DFT results

When Ge₂HfTi [Pmma] (+3% biaxial strain parallel to (001)) is calculated with PBEsol, the calculated bandgap is 0.0 eV. When C₂CuInO₆ [R3̄] (at p = 4.5 GPa) is calculated with PBE, the calculated bandgap is 0.3 eV. We ran LAK on Co₂Cu₄PdPt [P4mm] and found that its calculated bandgap is 0.0 eV. We ran LDA on an ultrathin sheet of HfS₄Zr (biaxial strain ε∥ = +2%) and found that its calculated bandgap is 1.2 eV. We ran PBEsol on Al₅As₅Ga₂Sb₂ [R3m] and found that its calculated bandgap is 0.3 eV. When MgO₂Zn [Pmc2₁] (uniaxial strain ε = +1% along [100]) is calculated with HSE06, the calculated bandgap is 3.8 eV. In experiments on MgO2Zn (alloy, P63mc), the band gap is 4.5 eV (film). When Fe5Co3PtNi [Amm2] (-2% biaxial strain in the (001) plane) is calculated with PBE, the calculated bandgap is 0.0 eV. When InLa₄Si₄Sn [P4/m] (at p = 4.5 GPa) is calculated with r²SCAN, the calculated bandgap is 0.0 eV. When AlAs₄BGa₂ [R3m] is calculated with LDA, the calculated bandgap is 0.2 eV. When calcium hafnate [Pm3̄m] (at the lattice parameters of CaTiO₃) is calculated with PBEsol, the calculated bandgap is 3.7 eV. When PbSeO3 [P21/m] (+1.6% biaxial strain in the (001) plane) is calculated with HSE06@PBE, the calculated bandgap is 3.8 eV. Experimentally, unstrained PbSeO3 (P21/m) has a band gap of 3.17 eV. We ran r²SCAN on AlCdFS₂ [P4/mmm] (at the lattice parameters of PbAlS₂F) and found that its calculated bandgap is 0.0 eV. When Hf₃N₈Si₃ [Pm] (at the lattice parameters of Ge₃Si₃N₈) is calculated with rSCAN, the calculated bandgap is 1.7 eV. We ran PBE+D3(BJ) on Mo₂Se₅Te₃W₂ [P3m1] (+2.4% shear, axes [112̄0] and [11̄00]) and found that its calculated bandgap is 0.3 eV. When CuAu-I AlAs₂Ga is calculated with HSEsol, the calculated bandgap is 1.6 eV. When AlMo [Cmmm] is calculated with WC, the calculated bandgap is 0.0 eV. We ran PBEsol on lead metatantalate [Pnma] (uniaxial strain ε = +0.8% along [001]) and found that its calculated bandgap is 2.6 eV. We ran PBEsol on D8m pentatungsten trisilicide (uniaxial strain ε = +1% along [001]) and found that its calculated bandgap is 0.0 eV. In experiments on unstrained W5Si3 (I4/mcm), the band gap is 0 eV (a metal, no gap). When NbMo3S7Se [P3m1] is calculated with BLYP, the calculated bandgap is 0.0 eV. When TiZr [P3̄m1] is calculated with optB86b-vdW, the calculated bandgap is 0.0 eV. When ScIn3O6 [R3] is calculated with PBE, the calculated bandgap is 2.2 eV. When titanium orthosilicate [F4̄3m] is calculated with PBE, the calculated bandgap is 4.0 eV. When Hf₇Si₈Zr [Pmmm] is calculated with r²SCAN, the calculated bandgap is 0.0 eV. We ran HSE06@PBE on AlAsInP [R3m] and found that its calculated bandgap is 2.0 eV. We ran PW91 on Ta2GaAl [Pmmm] (-2.25% biaxial strain in the (001) plane) and found that its calculated bandgap is 0.0 eV. We ran mBJ on Al₃As₅Ga₃Sb [Cm] (+2% biaxial strain parallel to (001)) and found that its calculated bandgap is 1.2 eV. When TiO2 [P42/nmc] is calculated with AM05, the calculated bandgap is 2.4 eV. Experiment gives TiO2 (phase not stated) a band gap of 3.2 eV (pure). When Ag₂CuSn [Pmm2] (+3% biaxial strain parallel to (010)) is calculated with r²SCAN+D3(BJ), the calculated bandgap is 0.0 eV. When spinel LiO₄Ti₂ (+1.5% (001) biaxial strain, out-of-plane dimension fixed) is calculated with PBEsol, the calculated bandgap is 0.0 eV. We ran SCAN on Ca2Ge [Pnma] and found that its calculated bandgap is 0.5 eV. We ran PBE+D3(BJ) on Mo₂S₃Se [P3m1] (-1.5% biaxial strain parallel to (0001)) and found that its calculated bandgap is 0.7 eV. In the lab, Mo2S3Se (alloy, P63/mmc) shows an optical gap of 1.79 eV (1 layer, photoluminescence). We ran PBEsol on MgSe₂Zn [R3m] (+1.5% (0001) biaxial strain, out-of-plane dimension fixed) and found that its calculated bandgap is 1.6 eV.